Dy2Ni2As (space group P63/mmc) was studied in DFT-r2SCAN, where its formation energy equals -0.88 eV per atom. Within DFT-r2SCAN, Zn(CN)2 (zinc(II) cyanide) (space group P-43m, No. 215) is found to have a formation energy of 0.17 eV per atom. In the lab, Zn(CN)2 (phase not stated) shows a formation enthalpy of 22.9 kcal/mol (single crystal, 298.15 K). CdSnO3 (cadmium metastannate) (space group Pnma, No. 62) was studied in DFT-HSE06, where its formation energy equals -1.43 eV per atom. Within r2SCAN+rVV10, Br1 In3 Se3 (space group P3m1, No. 156) is found to have a formation energy of -0.71 eV per atom. Within r2SCAN+U, O3-sodium cobalt oxide is found to have a formation energy of -1.53 eV per atom. InGeSe3 (space group R-3) was studied in r2SCAN+rVV10, where its formation energy equals -0.52 eV per atom. Tl2Sb2S (space group P31m) was studied in r2SCAN+rVV10, where its formation energy equals -0.22 eV per atom. 2H-LiTaSe2 was studied in DFT-r2SCAN, where its formation energy equals -1.11 eV per atom. Within r2SCAN+rVV10, Cs2 Si1 Te4 Zn1 (space group P2/c, No. 13) is found to have a formation energy of -0.77 eV per atom. Within vdW-DF-cx, LiHF2 (lithium hydrogen difluoride) (space group R-3m, No. 166) is found to have a formation energy of -2.35 eV per atom. Measurements on it find a formation enthalpy of -225.22 kcal/mol (298 K). Within r2SCAN+rVV10, O7 Pb3 Ti2 (space group Imm2, No. 44) is found to have a formation energy of -2.34 eV per atom. Cu2 Li2 S4 Zr1 (space group C2/m, No. 12) was studied in DFT-r2SCAN, where its formation energy equals -1.21 eV per atom. Ge1 La1 Si1 (space group I41md, No. 109) was studied in DFT-r2SCAN, where its formation energy equals -0.70 eV per atom. Within r2SCAN+rVV10, Ag1 As1 Br6 K2 (space group Fm-3m, No. 225) is found to have a formation energy of -1.05 eV per atom. Within DFT-r2SCAN, Au1 Cs1 K1 (space group Cmcm, No. 63) is found to have a formation energy of -0.23 eV per atom. Ba1 I6 In4 (space group I4/mmm, No. 139) was studied in r2SCAN+rVV10, where its formation energy equals -0.90 eV per atom. Within DFT-PBE, Ga3 Zr5 (space group I4/mcm, No. 140) is found to have a formation energy of -0.47 eV per atom. Pd2 Tc1 (space group Immm, No. 71) was studied in DFT-PBEsol, where its formation energy equals 0.03 eV per atom. LiLaAg2P2 (space group P-3m1) was studied in DFT-r2SCAN, where its formation energy equals -0.81 eV per atom. Rb2SnCl6 (space group Fm-3m) was studied in r2SCAN+rVV10, where its formation energy equals -1.83 eV per atom. In the lab, it shows a formation enthalpy of -1529 kJ/mol, or -1.761 eV/atom (powder, 298 K, solution calorimetry). Br2 Cr4 Se5 (space group C2/m, No. 12) was studied in r2SCAN+rVV10, where its formation energy equals -0.85 eV per atom. Within DFT-r2SCAN, K2HfF6 (potassium fluorohafnate) (space group C2/c, No. 15) is found to have a formation energy of -3.71 eV per atom. Ba1 O5 Th1 Zn2 (space group P4/mmm, No. 123) was studied in DFT-r2SCAN, where its formation energy equals -2.72 eV per atom. Al2 Pb1 Te4 (space group I422, No. 97) was studied in r2SCAN+rVV10, where its formation energy equals -0.49 eV per atom. Within DFT-r2SCAN, Be4 Pd1 Zn1 (space group R3m, No. 160) is found to have a formation energy of -0.19 eV per atom. Within DFT-HSE06, Cu2 Rb2 Sn1 Te4 (space group Fmm2, No. 42) is found to have a formation energy of -0.60 eV per atom. Within vdW-DF3-opt2, Ag1 Br1 I1 (space group P-1, No. 2) is found to have a formation energy of -0.17 eV per atom. Within DFT-r2SCAN, Hf16 Li4 Pd17 Sn17 (space group I-4, No. 82) is found to have a formation energy of -0.75 eV per atom. P1 Rh2 Si1 (space group P21/m, No. 11) was studied in DFT-PBEsol, where its formation energy equals -0.85 eV per atom. Within DFT-r2SCAN, B1 Co1 La1 N1 (space group P4/nmm, No. 129) is found to have a formation energy of -0.97 eV per atom. Pa2Sb3Te (space group P4mm) was studied in r2SCAN+rVV10, where its formation energy equals -0.75 eV per atom. SrSmCoO4 (space group I4mm) was studied in DFT-r2SCAN, where its formation energy equals -2.71 eV per atom.